{"compound": "TaInS₂Se₂", "space_group": "Pm", "system": "atomically thin sheet, number of layers: 2", "method": "r2SCAN+rVV10", "remark": "doubtful", "EA [eV]": 5.65}
{"compound": "(11-20)-oriented In₂PSb surface", "space_group": "P3m1", "system": "6.6 Å thick", "method": "r²SCAN", "remark": "doubtful: it includes the strain energy of another functional's geometry", "surface energy γ [J m⁻²]": 0.45}
{"compound": "O3-sodium chromite", "system": "F_O, sublattice concentration 1/14", "method": "GGA-PBEsol", "remark": "not the ground state", "M_tot per cell [μ_B]": 22, "maximum site-projected spin moment [μ_B]": 2.593}
{"compound": "(010)-oriented AlGa₄As₄Sb surface", "space_group": "Cm", "system": "4.1 Å thick", "method": "GGA-PBEsol", "surface energy γ [J m⁻²]": 0.55}
{"compound": "Ge₂SSe", "space_group": "P2₁/m", "system": "atomically thin sheet, 1L", "method": "MS2", "EA [eV]": 3.32}
{"compound": "In3NPAs", "space_group": "P3m1", "system": "(11-20) surface, 6.0 Å film", "method": "GGA-PBEsol", "EA [eV]": 4.51}
{"compound": "InTe", "space_group": "P63/mmc", "method": "PBE+D3(BJ)", "cell parameter a [Å]": 4.314, "length of lattice vector c [Å]": 17.59, "calculated density [g/cm³]": 5.681, "average nearest-neighbor distance ⟨d_NN⟩ [Å]": 2.825, "mean spacing of neighbouring layers [Å]": 8.793, "expt.": "InTe (I4/mcm): density 6.29 g/cm³ (298 K)"}
{"compound": "HfSi₃O₈", "space_group": "C2", "system": "Siᵢ⁰, 24-atom cell, μ_i = μ_i(pure element)", "method": "MACE-MPA-0 (machine-learned potential)", "defect formation enthalpy ΔH_f [eV]": 2.81}
{"compound": "1H-CaAlSi", "space_group": "P-6m2", "system": "Sn substituting for Si, 1 in 8", "method": "GGA-PBE", "substitutional energy [eV]": 0.35}
{"compound": "θ-TaN", "space_group": "P-6m2", "method": "LAK", "volume per atom [A^3/atom]": 11.1, "expt.": "volume 10.78 Å³/atom (diffraction)"}
{"compound": "ferroelectric lithium tantalate", "space_group": "R3c", "method": "HSE06@PBE", "calculated smallest direct gap [eV]": 5.653, "expt.": "smallest direct gap 4.9 eV (298 K)"}
{"compound": "inverse Heusler RuMn₂Si", "method": "GGA-PBEsol", "remark": "doubtful", "N(E) within ~0.4 eV of E_F [states/eV per atom]": 0.473, "maximum site-projected spin moment [μ_B]": 2.462}
{"compound": "HgZnSSe", "space_group": "Pmm2", "system": "Al_Hg, sublattice concentration 1/8", "method": "PET-MAD-S 1.6 (machine-learned potential)", "substitutional energy [eV]": -1.80}
{"compound": "(001)-oriented NbTi₂N₃ surface", "space_group": "I4/mmm", "system": "12.8 Å thick", "method": "GGA-PBE", "work function Φ [eV]": 3.18}
{"compound": "NbTaK₂O₆", "space_group": "Fm-3m", "method": "GGA-PBEsol", "remark": "doubtful: it includes the strain energy of another functional's geometry", "mixing energy relative to KTaO₃ and KNbO₃ in the Pm-3m structure [meV/atom]": 0.448}
{"compound": "AlInB₂P₄", "space_group": "R3m", "system": "V_P⁰ (next to 1 Al and 3 B), 32-atom cell, μ_i = μ_i(pure element)", "method": "r²SCAN", "defect formation enthalpy ΔH_f [eV]": 3.47}